Crystal	Symmetry	Functional	Bulk elastic modulus [GPa]	experiment
Y2RhSi	Amm2	r2SCAN meta-GGA	90	-
SrPdTeO₆	P312, no. 149	r2SCAN meta-GGA	105	-
FeCo₃Al₂	P4/mmm, no. 123	r2SCAN+rVV10	194	-
YGe2	Cmmm	DFT (PBEsol)	79	-
B2 ScIr	Pm-3m	r2SCAN meta-GGA	181	-
U₂PtC₂	I4/mmm, no. 139	r2SCAN meta-GGA	159	-
Ca₅PN₅	Pbcm, no. 57	r2SCAN meta-GGA	104	-
LiSrSbS3	P21/c	r2SCAN meta-GGA	31	-
PrHfF₇	P2₁, no. 4	r2SCAN meta-GGA	49	-
FeSi2	Fm-3m	r2SCAN meta-GGA	150	FeSi2 (Cmce): bulk modulus 243.5 GPa
ZrTiCo	Imma, no. 74	r2SCAN meta-GGA	126	-
Cu₂CdIn₂Se₅	Cm, no. 8	r2SCAN meta-GGA	59	-
Lu₂In	P6₃/mmc, no. 194	r2SCAN meta-GGA	64	-
Na₆Ni₃MnSb₂O₁₂	P2, no. 3	r2SCAN+U	114	-
NaCd	Fd-3m, no. 227	r2SCAN meta-GGA	26	-
TiTaC₂	I4₁/amd, no. 141	r2SCAN meta-GGA	303	-
CuCdAlS₃	C222, no. 21	r2SCAN+rVV10	80	-
Tl₂Cd₅Se₈	I-4m2, no. 119	r2SCAN+rVV10	40	-
Ti₂CoAl₈	P4/mmm, no. 123	r2SCAN meta-GGA	120	-
Nd₂N	R-3m, no. 166	r2SCAN meta-GGA	61	-
strontium feldspar (SrAl₂Si₂O₈)	-	r2SCAN+rVV10	92	bulk modulus 84 GPa (monoclinic feldspar, single crystal, single-crystal XRD in diamond-anvil cell)
Y₃Ni₆Zn₂	Im-3m, no. 229	r2SCAN meta-GGA	110	-
La₂Sn₅	Cmmm, no. 65	r2SCAN+rVV10	58	-
YHf₃N₄	C2/m, no. 12	r2SCAN meta-GGA	249	-
La₅AsS₄	I4/mmm, no. 139	r2SCAN meta-GGA	81	-
BaSr2AlO4F	I4/mcm	r2SCAN meta-GGA	100	-
NaHf₃N₄	Pm-3m, no. 221	r2SCAN meta-GGA	247	-
Ag2BeGeO4	I-4	r2SCAN meta-GGA	130	-
ScTi₉N₁₀	P-1, no. 2	r2SCAN meta-GGA	286	-
Cu₃HgTe₂	C2/m, no. 12	r2SCAN+rVV10	26	-
scheelite-type SrMoO4	I41/a	r2SCAN+U	73	bulk modulus 73 GPa
InGa3O6	R3	r2SCAN meta-GGA	212	-